First-principles data

orthorhombic copper germanate | r²SCAN+rVV10 | calculated direct band gap: 1.96 eV; vs observed: CuGeO3 (dehydrated dioptase type, R-3): band gap = 3.47 eV (powder, 300 K, UV-VIS reflectance)
CeCr2B6 [Immm] | PBE | density: 6.15 g/cm3 | decomposition energy ΔE_d (compound minus competing phases): -34 meV atom⁻¹ | E_coh per atom: 6.19 eV/atom | total density of states (TDOS) at E_F: 0.37 per eV per atom
FeCl2 (ferrous chloride) [P-6m2] | r²SCAN+rVV10 | formation energy from the elements: -1.03 eV/atom; vs observed: FeCl2 (R-3m): formation enthalpy = -341.8 kJ/mol, or -1.181 eV/atom (298 K, review of thermochemical data)
CoAlSi [Cmce], no spin | r2SCAN | density: 4.76 g/cm3 | E_coh per atom: 4.66 eV/atom | total density of states (TDOS) at E_F: 0.202 per eV per atom
RbAu [Cmcm] | r2SCAN | average volume per atom: 36.0 A^3/atom; vs observed: RbAu (Pm-3m): volume = 34.64 Å³/atom (diffraction)
C15 ZrZn2 | PBE | bulk modulus: 105 GPa
Fe2Be3Zn [P63/mmc] | PBE | density: 5.80 g/cm3 | decomposition energy ΔE_d (compound minus competing phases): 107 meV atom⁻¹ | E_coh per atom: 3.80 eV/atom | total density of states (TDOS) at E_F: 0.36 per eV per atom
LiCuO2 [R-3m] | HSE06 | average volume per atom: 8.5 A^3/atom
Nd3Pt3Bi4 [I-43d] | r2SCAN (remark: 4f moments left out) | net magnetic moment μ: 0.00 μ_B/atom
LiAlS2 (lithium aluminum disulfide) [I-42d] | HSE06 | calculated energy band gap: 4.59 eV
Hf2ZnC [Cmcm] | r2SCAN | average volume per atom: 15.6 A^3/atom
Cs5K4As3 [P-3m1] | HSE06 | calculated direct band gap: 1.77 eV
beta-pyrochlore CsOs2O6 | PBE | average volume per atom: 14.9 A^3/atom
cotunnite (lead chloride) | HSEsol | average volume per atom: 25.8 A^3/atom; vs observed: volume = 25.91 Å³/atom (diffraction)
Ba2GdTaO6 (barium gadolinium tantalate) [Fm-3m] | r2SCAN | formation energy from the elements: -3.42 eV/atom
Li3InCl6 [C2] | r²SCAN+rVV10 | density: 2.82 g/cm3 | E_coh per atom: 3.38 eV/atom